formula; space group; case; method; remark; result; expt.
L12-ordered Fe3Pt (111); -; 8.5 Å thin film; GGA-PBEsol; -; "average distance from each atom to its closest neighbor 2.567 Å; height difference between the highest and lowest nuclei in the film 6.359 Å; min. internuclear distance 2.541 Å"; -
In; I4/mmm; -; LDA (VWN)+SOC; -; "electronic DOS in a window of about ±0.2 eV centered on the Fermi energy 0.469 states/eV per atom; ⟨vF⟩ 14.52 10⁵ m/s"; -
YScAlN3; P3m1; neutral Al-on-Y antisite, 24-atom cell, from the pure elements; PET-OMat-S+D3(BJ) (machine-learned potential); -; energy of formation 1.5 eV; -
ZrAlB4; Pmmm, #47; O substituting for B (OB) (site 1 of 2), 1 of 16 replaced; GGA-PBE; -; "unit-cell edge length a 3.129 Å; b lattice parameter 3.450 Å; unit cell dimension c 5.414 Å; average distance from the dopant site to its 3 nearest neighbors 1.813 Å; relative change in volume per atom 3.041 %"; -
In4Te3; R-3m, #166; Pb substituting for In (PbIn) (next to 6 Te), 1 of 16 replaced; LDA; -; electronic DOS in a window of about ±0.4 eV centered on the Fermi energy 0.405 states/eV per atom; -
MnNiF4; Cmmm; neutral F interstitial, 24-atom cell; WC; -; "computed widest DOS gap near the Fermi level EF 0.511 eV; computed gap between the highest occupied and lowest unoccupied levels 0.000 eV"; -
zinc-blende InSb; F-43m; -; PET-OMat-S (machine-learned potential); -; average volume per atom 36 Å³ per atom; volume = 33.98 Å³/atom (diffraction)
NbMoS4; Pmma, #51; -; GFN1-xTB (tight binding); -; computed energy band gap 0.0 eV; -
Y2TiNiO6; P21/c; -; RPBE; doubtful: it includes the strain energy of another functional's geometry; energy of mixing ΔE_mix (reference states: YTiO3 and YNiO3, both in space group Pnma) -170.1 meV/atom; -
PbCa2F6 (10-10); P-3m1, #164; 10.3 Å thin film; GGA-PBEsol; -; "average distance from each atom to its closest neighbor 2.272 Å; height difference between the highest and lowest nuclei in the film 9.437 Å; min. internuclear distance 2.095 Å"; -
Al2GaAs3; Imm2, #44; -; GGA-PBE; -; average volume per atom 24 Å³ per atom; -
Ti2TaRu3; P4/mmm, #123; neutral Ta-on-Ti antisite defect (TaTi), 24 atoms/cell; GGA-PBE; -; electronic DOS in a window of about ±0.4 eV centered on the Fermi energy 0.625 states/eV per atom; -
monoclinic GaAlO3; C2/m, #12; -; PET-MAD-S 1.6 (machine-learned potential); -; average volume per atom 10 Å³ per atom; -
InBNP; R3m, #160; -; PET-OMat-S (machine-learned potential); -; formation energy from the elements -0.2 eV atom⁻¹; -
HfTa2O6 (100); I4/mmm, #139; 3.5 Å thin film; revPBE; doubtful: it includes the strain energy of another functional's geometry; surface energy 0.5 J m-2; -
Hf2SnS3Se3; Cm, #8; -; GGA-PBE; doubtful: it includes the strain energy of another functional's geometry; formation energy from the elements -1.1 eV atom⁻¹; -
TaInS2 (11-20); P-6m2, #187; 6.7 Å thin film; GGA-PBEsol; -; work function 4.3 eV; -
RuCoSi2 (100); P21, #4; 13.8 Å thin film; LDA; doubtful: it includes the strain energy of another functional's geometry; surface energy 2.9 J m-2; -
CoFe; -; (001) film, about 8 Å thick ({110} on the underlying cubic axes); LDA; -; "electronic DOS in a window of about ±0.2 eV centered on the Fermi energy 1.516 states/eV per atom; spin polarization near EF -71.99 %; maximum spin magnetic moment on a single atom 2.489 μ_B"; -
CsRb3F4; Pm-3m, #221; -; GGA-PBEsol; -; "GH 13.16 GPa; Young's modulus (Voigt–Reuss–Hill average) 34.10 GPa; highest zone-center phonon frequency of the computed cell 186.1 cm-1; energy of mixing ΔE_mix (reference states: RbF and CsF, both in space group Fm-3m) 11.41 meV/atom; ν (Hill average) 0.296; polycrystalline longitudinal sound velocity 3.309 km s⁻¹"; -
LuGaO3 (001); C2/m, #12; 17.9 Å thin film; GGA-PBEsol; -; E_vac − E_VBM 6.4 eV; -
AlCu (11-20); P-6m2, #187; 11.0 Å thin film; LDA; -; work function 4.2 eV; -
VAg3; Pm-3m, #221; -; LDA (VWN); -; "electronic DOS in a window of about ±0.2 eV centered on the Fermi energy 0.760 states/eV per atom; ⟨vF⟩ 3.259 10⁵ m/s; spin polarization near EF 35.06 %; maximum spin magnetic moment on a single atom 2.636 μ_B"; -
AlGaP2; P3m1; (11-20) surface, 9.7 Å film; GGA-PBE; -; E_vac − E_VBM 5.6 eV; -
TaNb3O8 (010); Cmmm, #65; 10.5 Å thin film; LDA; doubtful: it includes the strain energy of another functional's geometry; surface energy 1.2 J m-2; -
WMo (010); Cmmm, #65; 6.7 Å thin film; GGA-PBE; -; work function 4.8 eV; -
Bi2Te3; R-3m, #166; two-dimensional (2D) nanosheet, 1 ML; LDA; -; computed lowest direct bandgap 1.301 eV; bulk Bi2Te3 (R-3m): smallest direct gap = 0.18 eV
3R-MoS2; -; two-dimensional (2D) nanosheet, layer count 2; PBE+D3(BJ); -; "average distance from each atom to its closest neighbor 2.401 Å; thickness d from the bottommost to the topmost atom 9.155 Å; average layer spacing d_avg 6.022 Å"; -
B3Sb2As; Imm2; (100) surface, 5.4 Å film; GGA-PBEsol; -; work function 5.2 eV; -
Au5Ag (100); C2/m, #12; 7.2 Å thin film; WC; -; computed energy band gap 0.0 eV; -
RuCu3Al8; C222, #21; Li substituting for Cu (LiCu) (site 2 of 3), 1 of 9 replaced; GGA-PBEsol; -; electronic DOS in a window of about ±0.4 eV centered on the Fermi energy 0.391 states/eV per atom; -
FeAl (110); Pm-3m, #221; 4.0 Å thin film; GGA-PBE; -; "electronic DOS in a window of about ±0.2 eV centered on the Fermi energy 0.976 states/eV per atom; spin polarization near EF -46.73 %; maximum spin magnetic moment on a single atom 2.140 μ_B"; -